Co1 Ir5 in C2/m, magnetic moments in a 120° spiral / DFT-PBEsol (remark: doubtful) / ΔE with respect to the parallel-spin start 27.08 meV per Co atom
Fe5 Mn1 Tl4 in P4/mmm, same cell size and shape as MnFe5Al4 / HISS (remark: doubtful: the cell isn't fully relaxed) / DOS within ~0.2 eV of EF 0.277 states/eV per atom / spin polarization around the Fermi energy -25.66 % / maximum local spin moment 3.940 μB
Ir4 Nb5 Pd1 in P4/mmm / DFT (r2SCAN) / enthalpy of formation -0.6 eV per atom
Br2 Cl4 Te1 Tl2 in I4/mmm / DFT-PBEsol / enthalpy of formation -0.8 eV per atom
Al1 Sr3 in P4/mmm / DFT (r2SCAN) / DOS within ~0.2 eV of EF 0.881 states/eV per atom / average Fermi velocity 3.752 10⁵ m/s / VRH shear modulus G 11.51 GPa / Hill Young's modulus EH 28.44 GPa / elastic tensor component C11 36.20 GPa / elastic tensor component C12 5.38 GPa
Cu3 Ge1 S4 in Pmn2_1 / MACE-MPA-0 (machine-learned potential) / cell volume per atom 19 A^3/atom [experiment: Cu3 Ge1 S4 (C2/c): volume 28.57 Å³/atom (296 K, diffraction)]
Fe4IrNiGe2 in P-4m2 / DFT-PBEsol / magnetization M 1.2 μ_B/atom
LuPt3Ge in P4mm / DFT (r2SCAN) / elastic tensor component C33 210.1 GPa / elastic tensor component C44 28.42 GPa / Poisson's ratio (Voigt–Reuss–Hill average) 0.337 / polycrystalline longitudinal sound velocity 3.645 km s⁻¹ / shear sound speed (polycrystalline) 1.809 km s⁻¹ / θD^el 228.5 K
Li1 O2 Sb1 in P4/nmm / TPSS (remark: doubtful: it includes the strain energy of another functional's geometry) / enthalpy of formation -1.5 eV per atom
Cd1 Mg1 S4 Zn2 in I-4m2 / PBEsol+U / DOS within ~0.2 eV of EF 0.029 states/eV per atom
Co1 Pt2 Si3 Ti3 in P3m1, +1% (0001) biaxial strain / DFT (r2SCAN) / cell volume per atom 16 A^3/atom
Cu1 Mg3 O4 in R-3m, same cell size and shape as CdMg3O4 / PBEsol+U / DOS within ~0.2 eV of EF 0.494 states/eV per atom / spin polarization around the Fermi energy -100 % / maximum local spin moment 0.526 μB
Br6 Cs2 K1 Y1 in P4/mmm, P4/mmm ordering, 67% unlike pairs / hybrid DFT (HSE06) / ρ_calc 3.470 g/cm3 / average nearest-neighbor distance 3.093 Å
Bi2 Fe1 O6 Sc1 in P4/mmm, same cell size and shape as Bi2FeAlO6 / AM05 / DOS within ~0.2 eV of EF 0.418 states/eV per atom / spin polarization around the Fermi energy -77.98 % / maximum local spin moment 1.213 μB
Ag2 Co1 Ge1 Se4 in Pmn2_1 / DFT (r2SCAN) (remark: not the ground state) / magnetization M 0.4 μ_B/atom
Al3 As2 B4 P5 in Imm2, +0.75% (010) biaxial strain / PET-OMAD-S+D3(BJ) (machine-learned potential) / energy relative to the unstrained structure 1.401 meV atom⁻¹ / avg. in-plane stress (+ = tension) 1.955 GPa